R-niobium pentoxide (space group C2/m)
functional: PET-OMAD-S+D3(BJ) (machine-learned potential)
volume per atom: 13.8 Å3/atom
observed: volume = 14.64 Å³/atom (diffraction)

triclinic Ga3In3N2P2As2 (space group P1)
functional: r²SCAN
volume per atom: 20.0 Å3/atom

cubic diplatinum silicide (space group Fm-3m)
functional: HSE06
lowest ω_opt(Γ) (< 0 if imaginary): 165.2 1/cm

cubic Pd2GeSi (space group Fm-3m)
functional: r²SCAN
near-Fermi-level density of states (DOS, window half-width ≈ 0.2 eV): 0.379 states/eV per atom
average electron speed at the Fermi level: 8.680 10⁵ m/s